DFT results

Ta2Ru3 (I4/mmm) by vdW-DF-cx → D(E) averaged from about 0.4 eV below to about 0.4 eV above E_F 0.696 states/eV per atom
barium orthotitanate (Ba2TiO4) (P21/c) by r2SCAN (remark: doubtful: it includes the strain energy of another functional's geometry) → enthalpy of formation -3.32 eV/atom; vs experiment: formation enthalpy = -2243 kJ/mol
Nb2Al3 (Fdd2), Zn substituting for Al (10-fold site), 1 in 18 by PBEsol → ΔE_sub 0.14 eV
SrSc2FeO6 (R-3), Co substituting for Fe, 1 in 4 by BEEF-vdW (remark: doubtful: it includes the strain energy of another functional's geometry) → ΔE_sub 0.81 eV
Ca1 Cu3 Mg3 (P63/m), (0001) surface plane, film thickness 6.3 Å by r2SCAN → workfunction 3.62 eV
Cu4 Ge1 Mg2 S5 Se3 Si1 (Cm) by HSE06 → avg. distance from S to its 4 NNs 2.328 Å, avg. distance from Se to its 4 NNs 2.443 Å
Mo1 Ta4 (R-3m), (0001) surface plane, film thickness 4.7 Å by HSE06 → computed band gap E_g 0.00 eV
Al3 As5 B1 Ga1 (Imm2), (100) surface plane, film thickness 7.7 Å by HSE12s → CBM depth below vacuum 4.37 eV
Fe1 Mn7 (Fm-3m), neutral V_Mn (next to 12 Mn), simulation box of 32 atoms by r2SCAN → D(E) averaged from about 0.4 eV below to about 0.4 eV above E_F 0.790 states/eV per atom, spin polarization near E_F -58.33 %, max. atomic spin moment m_s 3.932 Bohr magnetons
Ca2 Sr5 (C2/c) by PBEsol → shortest interatomic contact 4.006 Å
Ca2ScO3 (Immm), (001) surface, 4.9 Å film by MS0 (remark: doubtful: it includes the strain energy of another functional's geometry) → surface energy σ 0.80 J m-2
Ba1 Fe1 O6 Os1 (P312), neutral Os_i, relative to the pure elements, supercell of 27 atoms by r2SCAN+rVV10 (remark: doubtful: it includes the strain energy of another functional's geometry) → E_form 0.58 eV
ScCoAl5 (P4/mmm), Fe substituting for Co, 1 in 4 by TM → D(E) averaged from about 0.4 eV below to about 0.4 eV above E_F 0.359 states/eV per atom
Au5 Ba1 (P6/mmm) by PBEsol → D(E) averaged from about 0.2 eV below to about 0.2 eV above E_F 0.402 states/eV per atom
Al2 Ba2 Zn1 (Immm), (010) surface plane, film thickness 13.7 Å by vdW-DF → workfunction 2.45 eV
Ge2 Nb1 Sc2 Ta1 (P-4m2), (001) surface plane, film thickness 14.7 Å by r2SCAN+SOC → workfunction 2.58 eV
Ga2 Ir1 (P-62m), (10-10) surface plane, film thickness 18.4 Å by HISS → workfunction 4.93 eV
Ag1 In4 (I4/mmm), (110) surface plane, film thickness 7.0 Å by r2SCAN (remark: doubtful) → D(E) averaged from about 0.2 eV below to about 0.2 eV above E_F 0.406 states/eV per atom
S2 Sn1 Sr1 (P21/m), (100) surface plane, film thickness 4.2 Å by PBEsol → VBM depth below vacuum 4.50 eV
Nb2AlC MAX phase (P63/mmc), Bi substituting for Al, 1 in 8 by BEEF-vdW → D(E) averaged from about 0.4 eV below to about 0.4 eV above E_F 0.413 states/eV per atom
Cr4 W1 (I4/m) by r2SCAN → unit cell dimension a 6.507 Å, unit-cell edge length c 2.916 Å, ρ 10.54 g/cm^3, mean nearest-neighbor separation 2.493 Å, shortest interatomic contact 2.477 Å
Cs1 F4 Mn1 (P4/n), neutral V_Mn, simulation box of 24 atoms by PBEsol → total spin moment per cell 11 Bohr magnetons, max. atomic spin moment m_s 3.164 Bohr magnetons
As1 C1 Nb1 Ta1 (P-3m1), Ge_As, substitution level 1/8 by r2SCAN → unit cell dimension a 3.332 Å, unit-cell edge length c 11.88 Å, average of the 6 shortest interatomic distances from the doping site 2.671 Å, per-atom volume change ΔV/V_0 -0.080 %
Pb6 S5 Te1 (P-3m1), neutral V_Pb (site 2 of 3), simulation box of 36 atoms by r2SCAN (remark: doubtful: the moment doesn't fit the electron count, so bands are partly filled on this k-mesh) → total spin moment per cell 1.711 Bohr magnetons, max. atomic spin moment m_s 0.080 Bohr magnetons